CMoNZr [P3m1], -3% uniaxial strain along [0001]
functional: DFT-PBEsol
remark: doubtful
ΔE vs. the undeformed cell: 9.687 meV/atom

V3Hf2Ta3C8 [Pm], +1% biaxial strain in the (100) plane
functional: PET-OMAD-S (machine-learned potential)
mean atomic volume: 10.7 Å^3/atom

SSeTeZn3 [Imm2]
functional: DFT-r2SCAN
electron effective mass m*: 0.14 m0

hcp Pt [P63/mmc]
functional: DFT-r2SCAN
mean atomic volume: 15.5 Å^3/atom
experiment: Pt (Fm-3m): volume = 15.09 Å³/atom (diffraction)